GW (G₀W₀@r²SCAN) predicts that Cs2H2FI3 (#42) has a calculated E_gap of 5.79 eV.

vdW-DF-cx gives Mg2Cu3Bi (R-3m) a density of states N(E) averaged over approximately EF ± 0.2 eV of 0.325 states/eV per atom.

r²SCAN gives AlZn3 (#166) (-1.5% isotropic strain within the (0001) plane) a density of states N(E) averaged over approximately EF ± 0.2 eV of 0.283 states/eV per atom.

PBEsol+D3 gives K2PbSe2O8 (#166) (-0.8% isotropic strain within the (11-20) plane) a mean atomic volume of 14.9 Å^3/atom.

r²SCANh predicts that LiBS2 (I-42d) has a calculated E_gap of 3.35 eV.

GAM gives CdTlPSe (#160) a single-crystal elastic constant C44 of 16.06 GPa, a Poisson's ratio (Voigt–Reuss–Hill average) of 0.282, a polycrystalline longitudinal sound velocity of 3.302 km/s, a S-wave velocity of the polycrystalline material of 1.819 km/s and a Debye temperature ΘD from the average sound velocity of 193.8 K.

HISS gives BaSiF6 (R-3m) (+1% uniaxial strain along [0001]) a lowest Γ-point phonon frequency excluding acoustic modes (imaginary reported as negative) of 31.53 cm-1.

PBEsol on HSE06 bands with spin–orbit coupling gives NaSnN (#186) a directionally averaged electron mobility at 300 K of 591.4 cm²/(V s), an electron mobility μe in the c direction at 300 K of 553.1 cm²/(V s), a direction-averaged hole drift mobility at 300 K of 58.49 cm²/(V s), a μh (⊥ c, 300 K) of 65.33 cm²/(V s) and an out-of-plane (c-axis) hole mobility at 300 K of 44.81 cm²/(V s).

r²SCAN predicts that PbSnO3 (#148) (at 6 GPa) has a lowest Γ-point phonon frequency excluding acoustic modes (imaginary reported as negative) of 98.29 cm-1, an average electronic part of the relative permittivity of 4.851, a zero-frequency electronic refractive index (directional average) of 2.203 and an optical birefringence (extraordinary minus ordinary) of -0.039.

EAM (force field) gives PdCu2Al (F-43m) a lowest Γ-point phonon frequency excluding acoustic modes (imaginary reported as negative) of 144.6 cm-1.

rMS-RPBEl predicts that Heusler ScCu2In (#225) has a mean atomic volume of 16.3 Å^3/atom. Experimentally, it has a volume of 16.09 Å³/atom (diffraction).

r²SCAN gives FeGeF6 (#148) (remark: doubtful: the run may have ended in a false, metastable or unconverged electronic or spin state) a lowest Γ-point phonon frequency excluding acoustic modes (imaginary reported as negative) of -582.5 cm-1.

r²SCAN+SOC predicts that Zr3PdPt2Zn3In3 (Imm2) has a mean atomic volume of 17.8 Å^3/atom.

optB88-vdW gives SrRuP (#129) a mean atomic volume of 24.3 Å^3/atom.

PBEsol predicts that KBr2 (#12) has a mean atomic volume of 40.5 Å^3/atom.

HSE06 predicts that ordered CsBr0.75I0.25 (#65) has a calculated E_gap of 5.00 eV.